Simulation summary

monoclinic PbCdK<sub>2</sub>PSb [#7], 2:2 superlattice; PBE; atomic volume 36.1 Å^3/atom
B2 RbCl; PBE; atomic volume 31.9 Å^3/atom [experimental value: RbCl (Fm-3m): volume 35.63 Å³/atom (diffraction)]
trigonal HgCuLi<sub>2</sub>Sb<sub>2</sub> [#156], 1:1 superlattice; PBEsol; atomic volume 20.3 Å^3/atom
LaGdPt2Bi2 [P-4m2], 1 + 1 superlattice; PBE; atomic volume 27.2 Å^3/atom
CdHgZn2Te4 [P3m1], 1 + 1 superlattice; LDA; atomic volume 30.4 Å^3/atom
rhombohedral MoSTe [#160]; r2SCAN+rVV10; atomic volume 21.4 Å^3/atom
tetragonal PbHgCs<sub>2</sub>F<sub>6</sub> [#123], 2:2 superlattice; PBEsol; atomic volume 21.1 Å^3/atom
monoclinic TiHfSiGe [#6]; PBE; atomic volume 16.8 Å^3/atom
orthorhombic Pb<sub>4</sub>Pd [#68]; PBEsol; atomic volume 26.9 Å^3/atom
α-W; EAM (force field); atomic volume 15.8 Å^3/atom [experimental value: volume 15.85 Å³/atom (298 K, diffraction)]
tetragonal Zn2Mg2SSeTe2 [P4mm, No. 99], superlattice with a 1 + 1 repeat; LDA; atomic volume 21.2 Å^3/atom
CoNi2Cu [P3m1]; PBEsol; atomic volume 10.6 Å^3/atom